Formula	Space group	Case	Functional	Remark	Result	expt.
YGaN2	P3m1	ε_biax = -2% in the (0001) plane	DFT (PBEsol)	-	stiffness matrix element C13 110.2 GPa; stiffness matrix element C33 217.4 GPa; stiffness matrix element C44 17.43 GPa; strain energy per atom 6.405 meV per atom; average of the two in-plane principal stresses (tension taken as positive) -3.426 GPa; Poisson's ratio (Hill) 0.389	-
cristobalite-type boron arsenate	I-4	-	DFT (PBEsol)	-	density 3.570 g/cm^3; average nearest-neighbor distance 1.513 Å; a-axis lattice constant 4.523 Å; unit-cell edge length c 6.809 Å; average nearest-neighbor distance at the 4-coordinate As site 1.711 Å	density 3.64 g/cm³ (tetragonal, 298 K), a = 4.467, c = 6.79 Å (tetragonal)
TaVN2	Pmm2	-	r²SCAN+SOC	-	electronic density of states near the Fermi level (within about 0.2 eV) 0.066 states/eV per atom	-
ordered Ga0.5Al0.5Sb	P-4m2	at 2 GPa	DFT (PBEsol)	-	a-axis lattice constant 4.296 Å; unit-cell edge length c 6.062 Å; density 5.049 g/cm^3; average nearest-neighbor distance 2.626 Å; minimum first-shell distance around Ga 2.622 Å; maximum distance from Ga to its first-shell neighbors 2.622 Å	-
rocksalt sodium fluoride	-	ε_biax = +1% in the (001) plane	mBJ	-	computed minimum vertical band gap 11.02 eV	unstrained NaF (Fm-3m): band gap 11.0 eV
TiTa3	Cmmm	-	DFT (LDA)	-	computed energy band gap 0.00 eV	-
NaCl-type barium monotelluride	-	ε = +1.5% along [110], all other strain components zero	PBE+D3(BJ)	doubtful	average electron effective mass 0.38 m_e	-
TiTaW2	Cmm2	-	DFT (PBEsol)	-	electronic density of states near the Fermi level (within about 0.2 eV) 1.108 states/eV per atom; Fermi velocity averaged over the Fermi surface 3.699 10⁵ m/s; G_VRH 75.51 GPa; Hill Young's modulus EH 203.7 GPa; orientationally averaged unscreened plasma frequency 5.970 eV; bulk resistivity × MFP, directional mean 6.731 10⁻¹⁶ Ω m²	-
K4Mg4Sb3P	I4mm	-	rev-vdW-DF2	doubtful	harmonic average of the effective mass of holes over crystal directions 0.511 m_e	-
ordered Mg0.75Zn0.25Te	P-43m	-	DFT (PBEsol)	-	incompressibility 40 GPa	-
anti-CdI2-type ditantalum carbide	-	ε_biax = -2.4% in the (0001) plane	DFT (PBEsol)	-	wavenumber of the lowest-lying optical phonon at the Brillouin zone centre (negative if imaginary) 132.4 1/cm; phonon contribution to the basal-plane electrical resistivity at 300 K 13.98 uOhm cm; 300 K lattice-scattering resistivity along c 13.19 uOhm cm; electron-phonon coupling constant λ 0.173; average distance an electron travels between collisions at 300 K 19.00 nm	unstrained Ta2C (P-3m1): resistivity 49 μΩ cm (293 K)
zincblende aluminium phosphide	F-43m	ε_biax = -0.8% in the (110) plane	r²SCAN+D3(BJ)	-	mean atomic volume 20.1 A^3/atom	-
ferroelectric LiNbO3	R3c	at 8 GPa	PET-OMAD-S (machine-learned potential)	-	G_VRH 69.73 GPa; Hill Young's modulus EH 180.2 GPa; stiffness matrix element C11 229.8 GPa; stiffness matrix element C12 79.92 GPa; stiffness matrix element C13 110.9 GPa; stiffness matrix element C33 244.4 GPa	LiNbO3 (R3c) at ambient pressure: shear modulus 68 GPa, Young's modulus 170 GPa, C11 203 GPa (single crystal), C12 53 GPa (single crystal), C13 75 GPa (single crystal), C33 245 GPa (single crystal)
VWC	Pmn21	-	DFT (PBEsol)	-	E_f -0.38 eV/atom	-
NbRuRhAl	P4mm	-	DFT (PBEsol)	-	computed energy band gap 0.00 eV	-
body-centered cubic metallic lithium	-	-	DFT (PBEsol)	-	electronic density of states near the Fermi level (within about 0.2 eV) 0.480 states/eV per atom; Fermi velocity averaged over the Fermi surface 8.381 10⁵ m/s; orientationally averaged unscreened plasma frequency 6.719 eV; bulk resistivity × MFP, directional mean 9.412 10⁻¹⁶ Ω m²	plasma energy 6.4 eV (by fitting optical data)
LaCuS2	R-3m	-	DFT (PBEsol)	-	computed minimum vertical band gap 2.378 eV	-
PtAgCu2	I-4m2	-	DFT (PBEsol)	-	bulk resistivity × MFP, directional mean 9.418 10⁻¹⁶ Ω m²; product of resistivity and electron mean free path in the ab plane 9.542 10⁻¹⁶ Ω m²; ρ0 × λ (∥ c) 9.181 10⁻¹⁶ Ω m²; Poisson's ratio (Hill) 0.402	-
2H-zinc(II) sulfide	-	-	Stillinger-Weber (force field)	-	wavenumber of the lowest-lying optical phonon at the Brillouin zone centre (negative if imaginary) 84.92 1/cm	-
Al3PAs2	I-4m2	-	DFT (PBE)	-	E_f -0.53 eV/atom	-
rocksalt rubidium hydride	-	-	DFT (PBEsol)	-	Poisson's ratio (Hill) 0.206; longitudinal sound velocity vl (polycrystalline) 2.993 km/s; transverse sound velocity vt of the polycrystalline aggregate 1.821 km/s; elastic Debye temperature θD 202.1 K	-
rutile stannic oxide	-	-	HSE06@PBE	-	computed energy band gap 2.70 eV	band gap 3.6 eV (n-type)
zinc-blende ZnSe	F-43m	-1% biaxial strain in the (111) plane	DFT (PBEsol)	-	computed energy band gap 1.25 eV	unstrained ZnSe (cubic, F-43m): band gap 2.67 eV (300 K)
rock-salt RbBr	Fm-3m	-	DFT (PBEsol)	-	density 3.430 g/cm^3; average nearest-neighbor distance 3.421 Å; a-axis lattice constant 6.842 Å; average nearest-neighbor distance at the 6-coordinate Rb site 3.421 Å	density 3.35 g/cm³ (cubic, 298 K), a = 6.854 Å (NaCl structure)